Formula	Symmetry	System	Method	Remark	Result	observed
platinum telluride PtTe	R-3m	-	PET-MAD-S 1.6 (machine-learned potential)	-	average volume per atom 23.6 Å³ per atom	volume 22.65 Å³/atom (diffraction)
GeSiCSn	P3m1	(11-20) surface, 7.5 Å film	PBE+rVV10L	doubtful: it includes the strain energy of another functional's geometry	specific surface energy 0.94 J m-2	-
bismuth oxysulfide (Bi<sub>2</sub>O<sub>2</sub>S)	I4/mmm	(101) face, slab thickness = 3.7 Å	HSE06@PBE	-	calculated band-gap energy 2.56 eV	-
WPt2	Immm	Ta substituting for W, 1 in 9	PBEsol	-	lattice parameter a 2.768 Å; b lattice parameter 3.934 Å; unit-cell parameter c 8.287 Å; mean distance between the dopant and its 12 nearest neighbours 2.778 Å; volume change per atom 0.484 %	-
PdAg<sub>3</sub> intermetallic	Pnnm	(100) face, slab thickness = 7.5 Å	EAM (force field)	-	specific surface energy 1.08 J m-2	-
PdInSn<sub>2</sub> intermetallic	P-3m1	(11-20) face, slab thickness = 6.7 Å	PBE	-	E<sub>vac</sub> − E<sub>F</sub> 4.29 eV	-
TiNbMo<sub>2</sub> intermetallic	C2/m	neutral vacant Mo site, 32-atom supercell, referenced to the pure elements	PBE	-	defect formation energy 3.17 eV	-
hafnium molybdenum nitride HfMoN<sub>2</sub>	P3m1	neutral vacant Hf site, 36-atom supercell, referenced to the pure elements	PET-OMat-S (machine-learned potential)	-	defect formation energy -0.03 eV	-
barium zirconium tin oxide Ba<sub>2</sub>ZrSnO<sub>6</sub>	Fm-3m	vanadium atom occupying a Zr lattice site, site fraction 1/4	PBE	-	total spin magnetic moment of the cell 0.998 μB; largest single-site spin moment (m<sub>max</sub>) 0.984 μB	-
ordered ZnSi<sub>0.5</sub>Ge<sub>0.5</sub>N<sub>2</sub>	Pc	-	PBEsol	doubtful: it includes the strain energy of another functional's geometry	E<sub>form</sub> -0.62 eV per atom	-
potassium zinc oxide K<sub>2</sub>Zn<sub>6</sub>O<sub>7</sub>	P4<sub>2</sub>/mnm	-	PBEsol+D3	-	calculated direct band gap 0.837 eV	-
TiCo6Si6	P6/mmm	-	rSCAN	-	electronic DOS in a window of about ±0.4 eV centered on the Fermi energy 0.536 states/eV per atom	-
rock-salt RbH	Fm-3m	(110) surface, 10.5 Å film	PBE+D3(BJ)	-	calculated direct band gap 2.381 eV	bulk RbH (Fm-3m): band gap 4.91 eV (powder, optical transmission)
LiC6	P6/mmm	neutral N interstitial, 42-atom cell	r2SCAN	-	maximum host-atom displacement Δr<sub>max</sub> 0.611 Å	-
cadmium orthostannate (Cd<sub>2</sub>SnO<sub>4</sub>)	Pbam	(010) face, slab thickness = 15.2 Å	MACE-MPA-0 (machine-learned potential)	-	specific surface energy 0.83 J m-2	-
Ga<sub>2</sub>S<sub>2</sub>Te	I4<sub>1</sub>md	(100) face, slab thickness = 7.2 Å	PBE+D3(BJ)	-	calculated band-gap energy 2.00 eV	-
Pd	Fm-3m	-	BLYP	-	calculated band-gap energy 0.00 eV	band gap 0 eV (a metal, no gap)
sodium copper selenide NaCuSe	P4/nmm	neutral vacant Se site, 24-atom supercell, referenced to the pure elements	PBEsol	-	defect formation energy 2.65 eV	-
ordered BiSbSe<sub>0.5</sub>S<sub>0.5</sub>Te<sub>2</sub>	-	two-dimensional structure	r2SCAN	-	ΔE<sub>mix</sub> vs. isostructural 2D BiSbSeTe<sub>2</sub> and 2D BiSbSTe<sub>2</sub> 0.314 meV/atom	-
scandium(III) oxide (Sc<sub>2</sub>O<sub>3</sub>)	-	(0001)-oriented slab, roughly 7 angstroms thick	LDA	-	calculated band-gap energy 4.72 eV	-
RhCo2	Immm	(010) surface, 9.0 Å film	PBE	-	E<sub>vac</sub> − E<sub>F</sub> 4.66 eV	-
bulk Janus 3R-MoSSe	-	two-dimensional structure, 2 layers thick	HSE06@PBE	-	calculated band-gap energy 1.43 eV	MoSSe (P3m1): optical gap 1.78 eV (film, 1 layer, 0 K, photoluminescence of the neutral exciton)
scandium niobate (ScNbO<sub>4</sub>)	C2/c	-	MACE-MPA-0 (machine-learned potential)	-	average volume per atom 11.5 Å³ per atom	-
rutile VO2	P42/mnm	(001) surface, 5.7 Å film	PBE	-	nearest-neighbor distance averaged over all atoms 1.779 Å; film thickness t from the outermost nuclear positions 4.497 Å; minimum interatomic distance 1.746 Å	-
magnesium tetrahydroaluminate (MgAl<sub>2</sub>H<sub>8</sub>)	-	neutral vacant Al site in a sheet, 44-atom host supercell	PBE+D3(BJ)	-	total spin magnetic moment of the cell 3 μB; largest single-site spin moment (m<sub>max</sub>) 0.372 μB	-
Y2ScAlO6	P-6m2	-	PBEsol	-	lowest q = 0 optical phonon frequency ν<sub>opt</sub> (minus sign if imaginary) 101.7 1/cm; orientationally averaged electronic relative permittivity ε<sub>r</sub>,∞ 4.085; zero-frequency electronic refractive index (directional average) 2.021; double refraction (n<sub>e</sub> − n<sub>o</sub>) -0.018	-
Zr<sub>3</sub>CN	R-3	(0001) face, slab thickness = 21.1 Å	PBE	-	calculated band-gap energy 0.00 eV	-
pyrite-type zinc disulfide	-	(001) face, slab thickness = 12.0 Å	HSE06@PBE	-	valence band maximum below the vacuum level 5.82 eV	-
O₄SSeTiZr	-	atomically thin sheet	LDA	doubtful	electron affinity χ 5.32 eV	-
ordered ZnSe<sub>0.5</sub>Te<sub>0.5</sub>	P3m1	neutral vacant Te site, 36-atom host supercell	PBEsol	-	mean outward displacement of first-shell atoms from the defect site -0.353 Å; maximum host-atom displacement Δr<sub>max</sub> 0.745 Å	-
IrAl<sub>3</sub> intermetallic	Pm-3m	(111) face, slab thickness = 13.3 Å	MACE-MPA-0 (machine-learned potential)	-	specific surface energy 0.87 J m-2	-
α-Si3N4	P31c	C substituting for N (site 4 of 4), 1 in 16	rev-vdW-DF2	doubtful: it includes the strain energy of another functional's geometry	substitution energy 3.96 eV	-